Calculated properties

[MACE-MPA-0 (machine-learned potential)] CrTiN2 (P4/mmm): ΔEf = -1.08 eV atom⁻¹
[PET-OMat-S (machine-learned potential)] KYS2 (R-3m), uniaxial strain ε = +1.5% along [11-20]: total energy per atom referenced to zero strain = 1.395 meV/atom, σ_uniaxial (tensile > 0) = 1.128 GPa
[SevenNet-l3i5 (machine-learned potential)] wurtzite InP (P63mc), at 0.5 GPa: volume = 26.2 Å³ per atom [observed: InP (F-43m) at ambient pressure: volume 25.41 Å³/atom (diffraction)]
[PBEsol] Zr4As5P3 (Pm): N(E) within ~0.4 eV of EF = 0.181 states/eV per atom
[PBE] VGeSi (F222): N(E) within ~0.2 eV of EF = 0.620 states/eV per atom
[PET-OMat-S (machine-learned potential)] WAl (P-6m2), cell parameters taken from TiAl (remark: without LO-TO splitting): highest optical phonon frequency at Γ = 330 cm^-1
[HSE06@PBE] InAlSe3 (C2/m), uniaxial strain ε = +1.5% along [100]: calculated electronic band gap = 0.84 eV
[GW (G0W0 from PBE)] ScYGaN3 (P3m1), cell parameters taken from ScInGaN3: calculated electronic band gap = 1.49 eV
[PBEsol] InGaAlN3 (Cmc2_1), +1% (010) biaxial strain: volume = 12.5 Å³ per atom
[r2SCAN] rock-salt zirconium mononitride (Fm-3m): a = 4.588 Å, crystallographic density Dx = 7.239 g/cm3, average nearest-neighbor distance = 2.294 Å, minimum first-shell distance around N = 2.294 Å, distance from N to its farthest first-shell neighbor = 2.294 Å [observed: a = 4.575 Å, density 7.09 g/cm³ (cubic, 298 K)]
[PBEsol] FePdPt2 (P4/mmm) (remark: not the ground state): volume = 14.2 Å³ per atom
[SevenNet-0 (machine-learned potential)] BaPbHf2O6 (Pmm2): lowest optical-branch frequency at the BZ center (negative for an imaginary mode) = 34.83 cm^-1
[PW91] RuNi2Ge (Fm-3m), cell parameters taken from RuNi2Sn: N(E) within ~0.2 eV of EF = 1.366 states/eV per atom, mean Fermi velocity ⟨vF⟩ = 1.964 10⁵ m/s, spin polarization ratio near the Fermi energy = -32.07 %, maximum local spin moment = 0.624 μB
[LDA] CoNi (R-3m): N(E) within ~0.2 eV of EF = 1.092 states/eV per atom, mean Fermi velocity ⟨vF⟩ = 3.395 10⁵ m/s, spin polarization ratio near the Fermi energy = -69.45 %, maximum local spin moment = 1.544 μB [observed: CoNi (alloy, Fm-3m): ordered moment 1.8 μB (for Co, neutron diffuse scattering)]
[PBEsol] VNbO4 (Cmmm), +2.4% biaxial strain in the (001) plane: a = 6.726 Å, b-axis lattice constant = 6.820 Å, cell parameter along the c axis = 2.895 Å, crystallographic density Dx = 5.199 g/cm3, average nearest-neighbor distance = 1.988 Å, minimum first-shell distance around Nb = 2.012 Å
[PBE] GaAlP2 (P-4m2), cell parameters taken from GaAlAs2: average nearest-neighbor distance = 2.482 Å, average of the 4 shortest interatomic distances from the P site = 2.486 Å